Calculated properties

Formula, Space group, System, Functional, Result, lab value
BiO2, P21, -, r2SCAN, volume 14.8 Å³/atom, "BiO2 (P21/m): volume = 23.80 Å³/atom (298 K, diffraction)"
HgIr2Se4, Fd-3m, -, r2SCAN, modulus of rigidity 36 GPa; Young's modulus (Y) 96 GPa, -
ScZnCsSe3, Cmcm, As(Se), "the study of a defect (r2SCAN, against HSE06's band edges, with one trapped carrier's self-interaction removed)", "formation energy of the defect with the Fermi level at mid-gap, under growth conditions that favour it 0.31 eV", -
AlMn4Sb4, I4/m, -, r2SCAN, magnetization M 1.67 μ_B/atom, -
SnCuCsS3, P4/mcc, (210) surface plane, r2SCAN, surface energy 0.22 J/m2, -
Al6Na8HSi6O26Br, P1, -, r2SCAN, ΔE_f -2.77 eV atom⁻¹, -
Mg2HfTi2CN4, R3m, -, PBEsol, incompressibility 212 GPa, -
Ga2Au3, P4132, -, r2SCAN, calculated density 14.13 g/cm3; energy relative to competing phases 230 meV/atom; cohesive energy (E_coh) 3.15 eV atom⁻¹; total density of states (TDOS) at E_F 0.40 per eV per atom, -
TiAl2NiO6, R3, -, r2SCAN+U, ΔE_f -2.91 eV atom⁻¹, -
Hf3Sc2B2C4, P63/mmc, (10-17) surface plane, r2SCAN, surface energy 2.83 J/m2, -
Mo2InCuO8, P-1, -, r2SCAN, calculated density 4.08 g/cm3; energy relative to competing phases 41 meV/atom; cohesive energy (E_coh) 5.16 eV atom⁻¹, -
Bi2Ti4O11, C2/c, -, r2SCAN+rVV10, magnetization M 0.00 μ_B/atom, -